DFT results

compound, space group, system, theory, remark, result, expt.
V8Ir, I4/mmm, -, optPBE-vdW, -, density of states within about 0.2 eV of the Fermi level 1.121 states/eV per atom, -
TiCo4Pt, F-43m, "Rh substituting for Co, 1 in 16", r²SCAN, doubtful, lattice constant a 6.702 Å; mean distance from the doped site to its 6 nearest neighbours 2.444 Å; change in volume per atom 1.692 %, -
HfZr4Zn5, P4/mmm, "(110) surface, 4.6 Å film", optB88-vdW, -, density of states within about 0.2 eV of the Fermi level 0.960 states/eV per atom, -
Ti3Pd4, No. 148, "Pd-site Co (8-fold site), 1 in 16", r²SCAN, -, lattice constant a 11.74 Å; lattice constant c 5.384 Å; mean distance from the doped site to its 8 nearest neighbours 2.530 Å; change in volume per atom -1.435 %, -
Ga4NAs3, No. 38, "neutral vacancy on the Ga sublattice (next to 2 N), 32-atom cell", HSE06, -, density of states within about 0.4 eV of the Fermi level 0.234 states/eV per atom, -
La3Pd5Si, C2/m, "Pt substituting for Pd (12-fold site), 1 in 20", PBEsol, -, density of states within about 0.4 eV of the Fermi level 0.526 states/eV per atom, -
YMoN3(100) surface, No. 40, 11.2 Å film, HSEsol, -, ionization energy 5.17 eV, -
TiCrAlC(11-20) surface, No. 187, 4.4 Å film, MACE-MPA-0 (machine-learned potential), -, surface energy 2.34 J/m2, -
RbKNaSb, No. 216, "neutral vacancy on the Na sublattice, 32-atom cell", r²SCAN, -, mean outward shift of the defect site's first shell of neighbours -0.246 Å; largest shift of a host atom 0.598 Å, -
Ta2Nb5Pd, No. 139, "neutral Ta-on-Pd antisite defect, 32-atom cell, from the pure elements", HSE06, doubtful: it includes the strain energy of another functional's geometry, defect formation energy 0.41 eV, -
Ir5Rh4(001) surface, No. 71, 17.1 Å film, rev-vdW-DF2, doubtful: it includes the strain energy of another functional's geometry, surface energy 3.29 J/m2, -
Ta3Ru2Al, No. 123, "neutral vacancy on the Al sublattice, 24-atom cell", r²SCAN, -, density of states within about 0.4 eV of the Fermi level 0.617 states/eV per atom, -
Ag6TeO8, No. 148, "neutral H interstitial, 30-atom cell, from the pure elements", r²SCAN, doubtful: it includes the strain energy of another functional's geometry, defect formation energy -0.30 eV, -
Ir2Ni, No. 62, "neutral vacancy on the Ir sublattice (site 1 of 2), 24-atom cell, Ir-rich", MACE-MPA-0 (machine-learned potential), -, defect formation energy 1.73 eV, -
CaRuSn(100) surface, No. 129, 11.3 Å film, LDA, doubtful: it includes the strain energy of another functional's geometry, surface energy 1.36 J/m2, -
V2Pt3S3Se7, -, "neutral vacancy on the Pt sublattice (site 2 of 3) in a sheet, 30-atom cell", PBEsol, doubtful: it relaxed to a cell whose proportions differ from the given one's by over 8%, work function 4.88 eV, -
CaSnO3(11-20) surface, No. 148, 11.0 Å film, SCAN+rVV10, -, ionization energy 6.56 eV, "CaSnO3 (Pnma): ionisation energy 8.305 eV (film, 12 nm, in situ UPS)"
BaSr3Ge2As4, No. 4, -, PBEsol, -, computed band gap 0.54 eV, -
Sr2Cu3S4O, No. 44, -, MACE-MPA-0 (machine-learned potential), -, highest zone-centre vibration of the computed cell 328.7 cm⁻¹, -
Ta2W2Se7Te, No. 6, "Ta-site Fe (next to 5 Se and 1 Te), 1 in 4", HSE06, -, largest spin moment on one atom 3.196 μB, -
NpH2, No. 225, -, HSE06, "not the ground state; doubtful: the cells may be in different spin or electronic states, so their differences needn't come from the stated change", net moment 1.14 μB/atom, -
LiZrNiIn, No. 216, "neutral vacancy on the In sublattice, 32-atom cell", HSE06, "doubtful: the moment doesn't fit the electron count, so bands are partly filled on this k-mesh", computed gap between filled and empty levels 0.000 eV; net spin moment of the cell 1.25 μB; largest spin moment on one atom 0.119 μB, -
VMo4, No. 166, -, SevenNet-0 (machine-learned potential), -, lowest optical phonon at the zone centre (negative if imaginary) 62.88 cm⁻¹, -
Ba2Au2SnAs, No. 187, "neutral vacancy on the As sublattice, 24-atom cell, from the pure elements", WC, doubtful: it includes the strain energy of another functional's geometry, defect formation energy 2.55 eV, -